Simulation summary

Compound & Symmetry & System & Theory & Remark & Calculated band gap [eV] & experiment \\
\hline
monoclinic magnesium tungstate & - & - & rev-vdW-DF2 & - & 3.31 & optical gap = 4.17 eV (at an unstated temperature, by ultraviolet–visible spectroscopy, on a sample made by solid-state reaction) \\
trigonal Al$_3$BPN$_3$ & P3m1 & - & DFT-HSE06 & - & 1.79 & - \\
orthorhombic RePbO$_4$Cl & Pmn2$_1$ & - & HSE06+D3 & - & 4.69 & - \\
trigonal CeN$_2$H$_2$ & P-3m1 & without spin polarization & r²SCAN+rVV10 & - & 1.51 & - \\
orthorhombic ZnErCsSe$_3$ & Cmcm & - & r²SCAN+rVV10 & 4f levels left out & 2.57 & optical gap = 2.56 eV (for the face normal to the 10.9 Å axis, at an unstated temperature, by optical absorption, on a single crystal) \\
cubic Al$_2$PdRh & Fm-3m & - & DFT-r2SCAN & - & 0.00 & - \\
orthorhombic ErPbTlO$_3$ & Pnma & - & DFT-PBEsol & 4f levels left out & 1.67 & - \\
hexagonal AuBaP & P6$_3$/mmc & - & r²SCAN+rVV10 & - & 0.00 & - \\
tetragonal LiB$_2$PS$_2$ & I-4m2 & - & r²SCAN+rVV10 & - & 1.28 & - \\
rhombohedral lead uranate & R-3m & - & DD-r²SCANH with spin-orbit coupling & - & 2.85 & - \\
ilmenite NaBiO3 & R-3 & - & DD-r²SCANH with spin-orbit coupling & - & 3.59 & band gap = 2.62 eV \\
tetragonal Th$_2$BiN$_2$ & I4/mmm & - & DFT-HSE06 & - & 0.00 & - \\
monoclinic SrNb$_2$O$_{11}$P$_2$ & C2 & without spin polarization & DFT-r2SCAN & - & 2.83 & - \\
trigonal Sn$_2$Cs$_3$Br$_9$ & P3m1 & - & r²SCAN+rVV10 & - & 0.89 & - \\
trigonal MgLiI$_3$ & P-31m & - & DD-RSH-CAM with spin-orbit coupling & - & 5.12 & - \\
cubic BaCsAs & F-43m & - & r²SCAN+rVV10 & - & 0.99 & - \\
rhombohedral HfK$_2$I$_6$ & R-3 & - & r²SCAN+rVV10 & - & 2.52 & - \\
trigonal SrLi$_2$O$_2$ & P-3m1 & - & evGW0 & - & 7.20 & - \\
tetragonal PtIrMgSi$_2$ & P4/nmm & - & DFT-PBEsol & - & 0.00 & - \\
trigonal MgLiCl$_3$ & P-31m & - & DFT-HSE06 & - & 6.74 & - \\
hexagonal CuKSe & P6$_3$/mmc & - & DFT-HSE06 & - & 1.35 & - \\
orthorhombic indium oxyfluoride & Pbcm & - & r²SCAN+rVV10 & - & 1.80 & - \\
monoclinic Na$_4$O$_4$H$_2$ & Cm & - & DFT-HSE06 & - & 3.92 & - \\
hexagonal NaAs$_4$O$_6$I & P6/mmm & - & DFT-HSE06 & - & 3.62 & - \\